Simulation summary

[r²SCAN] C15 YNi₂: bulk modulus = 129 GPa
[r²SCAN] Hf₄AlC₃ (P6₃/mmc, no. 194), (10-12)-oriented surface: work function = 3.57 eV
[r2SCAN+rVV10] Cd₅TeSe₄ (Imm2, no. 44), (100)-oriented surface: surface energy = 0.44 J/m²
[r2SCAN+rVV10] Cs₂LiSbCl₆ (Fm-3m, no. 225): density = 3.57 g/cm³, energy above competing phases = -3 meV/atom, cohesive energy = 3.25 eV/atom
[r2SCAN+rVV10] AlTaO₄ (aluminium tantalate) (Pbcn, no. 60): volume = 9.9 Å³ per atom; vs observed: volume 10.06 Å³/atom (diffraction)
[r²SCAN] Zr4GaC2 (Cmcm), dilute O solute: heat of solution of O on C's site = -5.70 eV, heat of solution of O on C's site at saturation = 0.09 eV, change of volume by one atom of O on C's site = -2.6 Å³
[r²SCAN] LaFeGe3 (I4mm), (111) surface: surface energy = 1.07 J/m²
[r²SCAN] YMnCo3B (P6/mmm): energy of the cheapest swap of two unlike atoms = 0.30 eV
[r²SCAN] Sr₃CaSi₂O₈ (C2/c, no. 15): density = 4.14 g/cm³, energy above competing phases = 11 meV/atom, cohesive energy = 6.12 eV/atom
[r²SCAN] γ′-trinickel aluminide, (111)-oriented surface: work function = 4.84 eV
[HSE06 with spin-orbit coupling where it matters, at 300 K] 2H-carborundum: density-of-states mass of the electrons in HSE06 = 0.56 mₑ
[r2SCAN+U+rVV10] BaMnTeO₆ (P312, no. 149): density = 5.30 g/cm³, energy above competing phases = -65 meV/atom